Crystal, Space group, System, Functional, Remark, Result, experiment
BiNi₂SbY₂(112̄0), "R3m, #160", 8.9 Å slab, MACE-MPA-0 (machine-learned potential), -, surface energy per unit area 1.09 J m⁻², -
Co₃Ni₂Pt₂, "I4/mmm, #139", -, EAM (force field), -, G_Hill 56.06 GPa; VRH Young's modulus 153.0 GPa; c11 284.8 GPa; c12 131.7 GPa; c13 171.9 GPa; c33 193.6 GPa, -
Ni₃Sb₂Sn₂(110), "C2/m, #12", 11.3 Å slab, DFT-PBE, doubtful: it includes the strain energy of another functional's geometry, surface energy per unit area 0.70 J m⁻², -
CuPt-ordered AlAs₂Ga(112̄0), -, 6.0 Å slab, DFT-r2SCAN, -, ionization potential (IP) 5.46 eV, -
Al₄GeO₈, "C2/m, #12", -, DFT-PBEsol, -, lowest optical phonon frequency at Γ (imaginary shown as negative) 168.8 1/cm, -
MoS₂Se₂W, "Cm, #8", "atomically thin sheet, number of layers: 3", HSE06@PBE, doubtful, conduction band minimum below the vacuum level 3.21 eV, -
Pd8GeSi7, Pm, -, PET-MAD-S 1.6 (machine-learned potential), -, G_Hill 62.23 GPa; VRH Young's modulus 163.1 GPa; highest Γ-point phonon frequency of the simulation cell 363.7 1/cm, -
FeNi(101̄0), "R3̄m, #166", 5.8 Å slab, DFT-PBE, -, net spin moment 1.78 μ_B/atom, -
willemite-II N₄Si₃, -, "Si-site Bi, 1/12 substitution", PBE0, "doubtful: the moment doesn't fit the electron count, so bands are partly filled on this k-mesh", theoretical largest eigenvalue gap in the neighborhood of the Fermi level 1.751 eV; theoretical gap between the highest occupied and lowest unoccupied levels 0.000 eV; net spin magnetic moment per cell 0.743 μ_B; largest atomic spin magnetic moment 0.116 μ_B, undoped N4Si3 (amorphous): band gap 5.0 eV (stoichiometric)
BaCd2SbBi, P3m1, "(11-20) surface, 4.9 Å film", DFT-PBE, -, surface energy per unit area 0.32 J m⁻², -
MoSe₄W, "Cc, #9", -, HSE06@PBE, -, theoretical smallest valence-to-conduction band gap at the same k-point 1.439 eV, "MoSe4W (alloy, P63/mmc): smallest direct gap 1.56 eV (optical absorption at room temperature)"
TaCo2Al, P4/mmm, -, PET-OMat-S (machine-learned potential), -, atomic volume 13.2 A^3/atom, -
AlAsBiIn, "Pmm2, #25", "neutral In antisite on the Al site, 32-atom cell, chemical potentials of the pure elements", DFT-PBEsol, -, formation energy E_f 0.15 eV, -
ScAlO3, R32, "N substituting for O (next to 2 Al and 2 Sc), 1 in 24", DFT-PBE, -, net spin magnetic moment per cell 1 μ_B; largest atomic spin magnetic moment 0.548 μ_B, -
B2 NiAl, Pm-3m, -, MEAM (force field), -, atomic volume 11.9 A^3/atom, volume 11.96 Å³/atom (diffraction)
Cs₂NiO₂(110), "I4/mmm, #139", 6.2 Å slab, DFT-PBEsol, -, net spin moment 0.40 μ_B/atom, -